First-principles data

When rhombohedral Zr$_{3}$CN (R3c, no. 161) is calculated with PET-OMAD-S (machine-learned potential), the K$_{0}$ is 151 GPa.
In the lab, Se (P3121) shows a bulk modulus of 8.3 GPa (298 K). When trigonal elemental selenium is calculated with SevenNet-l3i5 (machine-learned potential) (remark: doubtful: it relaxed to a cell whose proportions differ from the given one's by over 8%), the K$_{0}$ is 4 GPa.
We ran PET-OMat-S (machine-learned potential) on Ga6Al2P7As (P3m1) and found that its K$_{0}$ is 76 GPa.
When trigonal LiCaGaAs$_{2}$ (P3m1, no. 156) is calculated with SevenNet-l3i5+D3(BJ) (machine-learned potential), the K$_{0}$ is 48 GPa.
When triclinic Li$_{2}$BiSbF$_{12}$ (P$\bar{1}$, no. 2) is calculated with PET-MAD-S 1.6 (machine-learned potential), the K$_{0}$ is 20 GPa.
When tetragonal K$_{2}$TaSbO$_{6}$ (P4/mmm, no. 123) is calculated with PET-MAD-S 1.6 (machine-learned potential), the K$_{0}$ is 177 GPa.
As measured, Au (Fm-3m) has a bulk modulus of 173.2 GPa (300 K). When 4H-Au (P63/mmc) is calculated with DFT (PBEsol), the K$_{0}$ is 175 GPa.
We ran PET-OMAD-S (machine-learned potential) on Hf6NbC4N3 (R3m) and found that its K$_{0}$ is 247 GPa.
We ran DFT-LDA on cubic titanium monoarsenide (TiAs) (Fm$\bar{3}$m, no. 225) (cell parameters taken from ZrAs) and found that its K$_{0}$ is 63 GPa.
When AuGa2 (Fm-3m) is calculated with DFT (PBEsol), the K$_{0}$ is 88 GPa.
Experimentally, Sn3N4 (Fd-3m) has a bulk modulus of 158 GPa (powder, high-pressure X-ray diffraction in argon). We ran MACE-MPA-0 (machine-learned potential) on β-tritin tetranitride and found that its K$_{0}$ is 128 GPa.
We ran DFT (PBEsol) on trigonal In$_{5}$GaN$_{6}$ (P31m, no. 157) and found that its K$_{0}$ is 143 GPa.
We ran SevenNet-l3i5 (machine-learned potential) on tetragonal CeLaTa$_{2}$Te$_{2}$ (P4mm, no. 99) and found that its K$_{0}$ is 68 GPa.
When tetragonal Ba$_{3}$TaPb$_{2}$O$_{9}$ (P4/mmm, no. 123) is calculated with SevenNet-l3i5 (machine-learned potential), the K$_{0}$ is 106 GPa.
When Fe (bcc, Im-3m) is measured, the bulk modulus is 168 GPa. When epsilon-elemental iron is calculated with PET-OMat-S (machine-learned potential), the K$_{0}$ is 206 GPa.
When BaSe (Fm-3m) at ambient pressure is measured, the bulk modulus is 41.5 GPa. When rock-salt BaSe (Fm-3m) (at 0.5 GPa) is calculated with DFT (r2SCAN), the K$_{0}$ is 41 GPa.